Simulation summary

| Compound | Space group | Case | Theory | Result | experiment |
|---|---|---|---|---|---|
| cubic CoF | Fm3̄m, #225 | - | r2SCAN+U | formation energy -1.02 eV/atom | - |
| trigonal Cu₃P | P3̄m1, #164 | - | r2SCAN | formation energy -0.01 eV/atom | Cu3P (P63cm): formation enthalpy -36.2 kcal/mol (298 K) |
| orthorhombic Zr₂AuZn₂Al₃ | Fmm2, #42 | - | r2SCAN | density 7.21 g/cm³; energy above competing phases 27 meV/atom; cohesive energy 4.08 eV/atom; states at Fermi level 0.30 per eV per atom | - |
| monoclinic MoReO₄Cl₂ | P2₁/m, #11 | - | r2SCAN+rVV10 | net magnetic moment 0.00 μB/atom | - |
| rhombohedral Tm₂Te₃ | R3̄m, #166 | spin polarization neglected | r2SCAN+rVV10 | formation energy -1.56 eV/atom | - |
| L12 FePt₃ | - | - | PBE | density 17.88 g/cm³; energy above competing phases -95 meV/atom; cohesive energy 5.60 eV/atom; states at Fermi level 0.90 per eV per atom | density 18.41 g/cm³ (isoferroplatinum, calculated from X-ray cell) |
| Rb2YBrF4 | P4/mmm | - | r2SCAN+rVV10 | calculated least direct gap 5.01 eV | - |
| monoclinic BaSc₂O₄ | P2₁/m, #11 | - | PBE | volume 15.7 Å³/atom | BaSc2O4 (C2/c): volume 14.05 Å³/atom (diffraction) |
| monoclinic Pb₂PdBr₆ | P2₁/c, #14 | - | HSE06 | calculated least direct gap 2.52 eV | - |
| LaMgCu2 | Fm-3m | no spin | PBE | density 5.83 g/cm³; cohesive energy 3.35 eV/atom; states at Fermi level 1.07 per eV per atom | - |
| cubic Zr₆Pt₁₆Si₇ | Fm3̄m, #225 | - | r2SCAN | formation energy -1.03 eV/atom | - |
| double perovskite Ba₂MgMoO₆ | - | - | PBE | density 6.01 g/cm³; energy above competing phases -42 meV/atom; cohesive energy 5.66 eV/atom | - |
| orthorhombic MoPt₃ | Pmmn, #59 | - | r2SCAN | net magnetic moment 0.00 μB/atom | - |
| anatase-type ZrO₂ | I4₁/amd, #141 | - | r2SCAN | formation energy -3.69 eV/atom | ZrO2 (phase not stated): formation enthalpy -1101 kJ/mol (298 K) |
| rhombohedral KBi₂FeO₆ | R3, #146 | - | HSE06 | calculated band gap 2.15 eV | - |
| tetragonal NaAlSe₂ | I4̄2d, #122 | - | HSE06 | calculated band gap 3.69 eV | - |
| monoclinic CaB₂O₄ | C2/c, #15 | - | a learned potential, harmonic, on a structure that the potential relaxed and DFT didn't | lowest optical phonon at Γ (negative if imaginary) by a learned potential 116 cm⁻¹; highest phonon at Γ without the LO shift by a learned potential 1516 cm⁻¹; lowest phonon among the waves that double the cell (negative if imaginary) by a learned potential 72 cm⁻¹; most imaginary phonon (negative, or 0 if there is none) by a learned potential 0 cm⁻¹; top of the phonon spectrum by a learned potential 1647 cm⁻¹; mean phonon frequency by a learned potential 599 cm⁻¹ | - |
| cubic Fe₃Rh₄Sb₅ | P4̄3m, #215 | - | r2SCAN | density 8.47 g/cm³; cohesive energy 4.25 eV/atom; states at Fermi level 0.496 per eV per atom | - |
| tetragonal BaPd₂P₂ | P4/mmm, #123 | - | r2SCAN+rVV10 | density 6.66 g/cm³; energy above competing phases -10 meV/atom; cohesive energy 4.55 eV/atom; states at Fermi level 0.20 per eV per atom | - |
| trigonal Li₃Nb₆O₁₁ | P3̄m1, #164 | - | r2SCAN | volume 11.6 Å³/atom | - |
| monoclinic NbON | P2₁/c, #14 | - | HSE06 | volume 12.9 Å³/atom | - |
| Mg3CdS4 | R-3m | - | HSEsol | calculated least direct gap 3.29 eV; density 3.64 g/cm³; energy above competing phases 37 meV/atom | - |
| rhombohedral LiLa₂NbO₆ | R3̄, #148 | - | r2SCAN | volume 12.6 Å³/atom | - |
| monoclinic SrMnFeO₄ | Cc, #9 | - | r2SCAN | calculated least direct gap 0.76 eV | - |